{"compound": "zinc-blende GaN", "space_group": "F-43m, cubic", "method": "optB88-vdW", "volume [Å³/atom]": 12, "measured": "GaN (P63mc): volume 11.52 Å³/atom (diffraction)"}